DFT results

- GaSr3N3 (No. 176), bands: hse06, direction: fastest, kelvin: 300, field: 300, length: 50, alpha: 2.28: ensemble Monte Carlo (on r2SCAN's valleys corrected by HSE06, with an input set by hand) (remark: with an input chosen by hand) maximum drift velocity of electrons 1.89 10⁷ cm/s, field at which electrons reach 90% of their maximum velocity 120 kV/cm, field at the electrons' peak velocity 190 kV/cm, fall of the electrons' velocity between the field of its maximum and twice that field 23 %, drift velocity of electrons at 300 kV/cm 1.70 10⁷ cm/s, mean energy of electrons at 300 kV/cm 0.490 eV
- Ruddlesden–Popper V3Sr4O10: r²SCAN volume 12.1 Å³ per atom
- Na2HgSiTe4 (I-42m): r²SCAN energy of formation -0.53 eV per atom
- BaLi2GeTe4 (No. 121): HSE computed least direct gap 0.95 eV, computed band gap with spin-orbit coupling 0.95 eV
- Tb2CF2 (No. 164): HSE (remark: 4f levels left out) computed least direct gap 1.98 eV
- NiAs-type ScTe (No. 194), wavelength: 633, thickness: 10: r²SCAN contrast of the reflectance between polarisations at 633 nm 11 points
- Sn2Rb2S3 (No. 199): r2SCAN+rVV10 net moment 0.00 μB per atom
- Sr2Pd2Ag15 (R-3m): r²SCAN resistivity at 300 K of a square wire 8 nm wide in r2SCAN 22.0 μΩ cm
- ZnCu2GeTe4 (No. 82): HSE computed band gap 0.55 eV
- Sn5SbTe4 (No. 139): r2SCAN+rVV10 energy of formation -0.22 eV per atom
- wurtzite-derived MgGeN2: HSE computed least direct gap 4.14 eV, computed band gap with spin-orbit coupling 4.14 eV [expt.: MgGeN2 (Pna21): band gap 4.28 eV (film, optical transmittance)]
- kesterite ZnAg2SiS4: HSE computed band gap 2.88 eV [expt.: ZnAg2SiS4 (Pc): optical gap 3.28 eV]